Computed values

Crystal & Symmetry & Theory & Calculated bandgap [eV] & expt. \\
\hline
CuCoF6 & P2/c & r2SCAN+U & 1.62 & - \\
Li3Al2H8(BH4) & P21 & DD-RSH-CAM & 9.20 & - \\
Cs3CuCl5 & C2/c & r2SCAN+rVV10 & 0.86 & - \\
calcium hafnate & R3c & PBE0 & 7.16 & - \\
Zr2AsTe & P63/mmc & r2SCAN & 0.00 & - \\
chromium(II) oxide & Pm-3m & r2SCAN+U & 0.00 & - \\
Rb3TaTe4 & I-43m & HSE06 & 2.05 & - \\
LaAc3Fe4O12 & R-3c & r2SCAN+U & 2.75 & - \\
zinc perrhenate & P-3m1 & HSE06 & 5.58 & - \\
KCdAs & P63/mmc & HSEsol & 0.48 & - \\
Tl2HgGeTe4 & I-42m & HSE06 & 0.67 & - \\
CaBiF6 & P42/m & PBEsol & 0.00 & - \\
Ba2SrCaO4 & P-3m1 & HSEsol & 4.21 & - \\
Co2AsP5 & C2/m & r2SCAN & 0.00 & - \\
Hf4TaNb3O18 & P1 & HSE06 with spin-orbit coupling & 4.36 & - \\
MnClF & Pmn21 & r2SCAN & 3.43 & - \\
Ba2PI & R-3m & HSEsol & 1.83 & - \\
RaAgO2Br & Cmcm & r2SCAN+rVV10 & 1.37 & - \\
apatite-type Pb3Bi2Ge3O12 & - & r2SCAN & 3.42 & - \\
Hf2ZrO6 & P-62m & HSE06 & 3.61 & - \\
Ni2MnTeO6 & R3 & r2SCAN+U & 1.60 & - \\
NiFeSe2 & Pmma & r2SCAN+rVV10 & 0.13 & - \\
thallium monotelluride & I4/mcm & HSE06 & 0.16 & - \\
CsAgC2 & P4/mmm & GW (G0W0 from r2SCAN) & 4.42 & - \\
tungsten trioxide & P4mm & HSE06 & 1.77 & WO3 (phase not stated): band gap 2.7 eV (indirect, approximate) \\
Cs3LiS2 & P21/m & DD-r2SCANH with spin-orbit coupling & 4.21 & - \\
TlGa4AsP4 & I-4 & r2SCAN+rVV10 & 1.39 & - \\
NbXeBr5 & P-1 & HSE06 & 2.53 & - \\
silver bromide & P-3m1 & HSE06 & 0.00 & AgBr (Fm-3m): band gap 2.5 eV (powder, UV-vis diffuse reflectance) \\
manganese(II) oxide & I-4m2 & r2SCANh & 1.41 & MnO (Fm-3m): band gap 3.7 eV \\
RbCuCrF6 & C2 & r2SCAN+U & 1.10 & - \\
SiBrF3 & R3m & HSE06 & 6.74 & - \\